crystal	space group	case	functional	remark	result	expt.
tetragonal Sr2Ca2Sb2S	No. 139	-	HSE	-	atomic volume 33 Å³/atom	-
tetragonal Ru8Co	No. 139	-	GGA-PBEsol	-	N(E) within ~0.2 eV of E_F 1.683 states/eV per atom; degree of spin polarisation around E_F -12.42 %; largest on-site spin moment 1.286 μ_B	-
cubic N	No. 205	-	rev-vdW-DF2	-	theoretical electronic band gap 7.2 eV	N2 (Pa-3): optical gap 8.5 eV (film, 6 K, VUV absorption)
tetragonal TiCoNi2	No. 123	-	LDA	-	magnetic moment 0.0 μB/atom	-
monoclinic TaMoReSe6	No. 8	-	r2SCAN+D3(BJ)	-	theoretical minimum direct band gap 1.040 eV	-
Rh2Al3	P-3m1	-	LDA	-	N(E) within ~0.2 eV of E_F 0.571 states/eV per atom	-
In4AlAsSb4	R3m	-0.5% biaxial strain in the (0001) plane	PET-OMat-S (machine-learned potential)	-	strain energy per atom 0.442 meV atom⁻¹; half-trace of the in-plane stress tensor (compression negative) -0.432 GPa	-
triclinic C16H22Br6F2Sb2Sn	No. 2	-	rVV10	doubtful	average electron effective mass 1.98 m_0	-
tetragonal Nd2FeCoO6	No. 123	-	GGA-PBEsol	-	magnetic moment 1.0 μB/atom	-
MoTlOCl4	C2	+3% uniaxial strain along [001]	HSE	-	largest on-site spin moment 0.863 μ_B	-
tetragonal AsH4Br	No. 129	on the lattice of PH4Br	LDA	-	theoretical minimum direct band gap 3.817 eV	-
SnClI	Pnma	-	HSE06@PBE	-	theoretical minimum direct band gap 3.124 eV	-
hexagonal SrAl6Zn4	No. 187	-	HSE	-	theoretical electronic band gap 0.0 eV	-
trigonal Zr2CuAsP	No. 156	at 7.5 GPa	r²SCAN	doubtful: the cell may not be fully relaxed	atomic volume 16 Å³/atom	-
hexagonal HfNiAl	No. 189	-3.6% uniaxial strain along [1-100]	r²SCAN	-	mean strain normal to the load axis 1.607 %	-
trigonal LaLuCu2Ni2	No. 164	-	PET-OMat-S (machine-learned potential)	without LO-TO splitting	highest optical phonon frequency at Γ 221 cm^-1	-